crystal, symmetry, system, measured, functional, volume [Å³/atom]
Ca1 Hg2 P2, I4/mmm, -, -, PBE+D3(BJ), 22.3
rock-salt VH, Fm-3m, -, -, DFT-PBEsol, 7.4
As1 In3 P1 Sb1, P3m1, -, -, DFT-PBEsol, 29.3
Re1 S8 W3, Pmm2, -, -, r2SCAN+D3(BJ)-ATM, 18.1
Ga6 S1 Se5, Cm, -, -, r2SCAN+D3(BJ), 24.0
B1 Ga1 In2 N4, Cm, P = 2 GPa, -, GFN1-xTB (tight binding), 12.8
CaCu5-type GdCo5, -, -4.5% uniaxial deformation along [0001], unstrained GdCo5 (P6/mmm): volume 14.16 Å³/atom (diffraction), DFT-PBE, 13.8
Sn3SiC4, P-43m, +1% biaxial strain in the (001) plane, -, PET-OMat-S (machine-learned potential), 14.9
ZrNbCN, P4/mmm, P4/mmm order with 67% unlike pairs, -, DFT-PBE, 11.8
Al1 Fe2 V1, Fm-3m, -, -, PET-OMat-S (machine-learned potential), 11.6
Sr2MgReS6, I4/m, -, -, DFT-PBEsol, 21.0
Hf1 O8 Zr3, P-4m2, ε_biax = +1.6% in the (001) plane, -, DFT-PBE, 11.7
Al1 Ga3 N3 P1, Cm, -1% uniaxial deformation along [001], -, PET-MAD-S 1.6 (machine-learned potential), 13.1
Al4 As6 Ga1 In1, C222, -, -, PET-MAD-S 1.6+D3(BJ) (machine-learned potential), 23.4
Al1 Ga1 N2, Pm, -, -, DFT-PBE, 11.2
Pb2HfTaO6, P4/mmm, -, -, MACE-MPA-0 (machine-learned potential), 14.0
S2 Ti1, P-3m1, ε_biax = +3% in the (0001) plane, unstrained S2 Ti1 (P-3m1): volume 18.96 Å³/atom (diffraction), optB88-vdW, 20.1
cubic LaTiO3, Pm-3m, -, volume 12.05 Å³/atom (diffraction), DFT-PBEsol, 11.9
Al1 O3 Y1, R-3c, ε_biax = -1% in the (0001) plane, unstrained Al1 O3 Y1 (P63/mmc): volume 12.34 Å³/atom (diffraction), DFT (LDA), 9.6
Fe4 Mn1 Nb1, P-6m2, ε_biax = +3% in the (0001) plane, -, DFT-PBE, 13.3
Al2 Hf1 O6 Sr1, P4/mmm, P = 10 GPa, -, DFT-PBEsol, 9.5
Co2 Fe1 Pd1, P21/m, -, -, MACE-MPA-0 (machine-learned potential), 12.5
Al2 As2 Ga1 P1, Immm, P = 2 GPa, -, GFN1-xTB (tight binding), 17.0
cubic In2Ge2O7, -, ε_biax = +0.5% in the (110) plane, "unstrained In2Ge2O7 (C2/m): volume 12.73 Å³/atom (300 K, diffraction)", MACE-MPA-0 (machine-learned potential), 11.0